orthorhombic iron monoboride in Pnma, uudd state; DFT (r2SCAN); largest local spin magnetic moment μ_spin: 2.006 μ_B [observed: FeB (Pnma): ordered moment = 1.1 μB (for Fe, 4 K, magnetisation)]
tetragonal Na2MnSnSe4 in I-4; vdW-DF-cx; largest local spin magnetic moment μ_spin: 4.415 μ_B